Simulation summary

Ge2BiSb3Te8 (R3m), -1% biaxial strain in the (0001) plane / GGA-PBE / theoretical band gap: 0.00 eV
SbBP2 (P3m1) / HSE / theoretical band gap: 0.00 eV
NbTaNa2O6 (Fm-3m) / GW (G₀W₀@PBE) / theoretical band gap: 2.95 eV
Ga4FeMnO8 (F-43m), at 9 GPa / GGA-PBEsol (remark: doubtful) / theoretical band gap: 0.00 eV
ZnCdTe2 (P3m1), (0001) in-plane biaxial strain of +1.6%, no out-of-plane cell relaxation / HSE06@PBE / theoretical band gap: 1.57 eV
AgAuPd2 (Fm-3m), lattice fixed to that of Pd2AuIn / LDA / theoretical band gap: 0.00 eV
WS2, sheet, +1.5% biaxial strain in its plane / HSE (remark: doubtful: the step to a band edge, which was taken from another method's bands, may not hold here) / theoretical band gap: 1.99 eV
Ta2O5 (Cmmm), +2% [010] uniaxial strain, lateral dimensions fixed / HSE06@PBE / theoretical band gap: 3.97 eV; vs experimental value: unstrained Ta2O5 (phase not stated): band gap = 4.2 eV (300 K)
V3WS4Te4 (P3m1) / r²SCAN+rVV10 / theoretical band gap: 0.00 eV
Zn2STe (P3m1) / HSE / theoretical band gap: 1.17 eV; vs experimental value: ZnS0.5Te0.5 (alloy): band gap = 2.36 eV
Al2YLaO6 (R32), ε_[0001] = -2%, uniaxial / GGA-PBE / theoretical band gap: 4.50 eV
FeHfGe (P-62m), -2% (10-10) biaxial strain / GGA-PBEsol / theoretical band gap: 0.00 eV
cubic AlLaO3, ε_[111] = -3%, uniaxial / HSE06@PBE / theoretical band gap: 5.12 eV; vs experimental value: unstrained AlLaO3 (perovskite): band gap = 5.6 eV (d-state bandgap)
CuSbOS (R3m), at 8 GPa / PBE+U+D3 / theoretical band gap: 0.89 eV
4H-GeC, P63mc symmetry prior to optimization / LDA / theoretical band gap: 2.09 eV
TiZrPbSrO6 (Pmm2), ε_[001] = +3%, uniaxial / PW91 / theoretical band gap: 2.27 eV
ZnBa (Pm-3m) / LDA / theoretical band gap: 0.00 eV
LiInO2 (I41/amd), +1.2% biaxial strain in the (100) plane / GGA-PBEsol / theoretical band gap: 1.84 eV; vs experimental value: unstrained LiInO2 (tetragonal, I41/amd): band gap = 4.0 eV (powder, UV-vis diffuse reflectance)
VS2 (P-3m1), lattice fixed to that of HfS2 / LDA (VWN) / theoretical band gap: 0.00 eV
SnGeO4 (P321), at 0.5 GPa / HSE06@PBE / theoretical band gap: 3.98 eV
ZnAuNiRh (F-43m) / GGA-PBEsol / theoretical band gap: 0.00 eV
SnPdNi2 (Fm-3m), lattice fixed to that of Ni2CuSn / r²SCAN / theoretical band gap: 0.00 eV
Zn5Se2Te3 (C2/m) / LDA / theoretical band gap: 0.00 eV
Zn2CdMgO4 (Amm2), ε_[100] = +2%, uniaxial / PBE0@PBE / theoretical band gap: 2.99 eV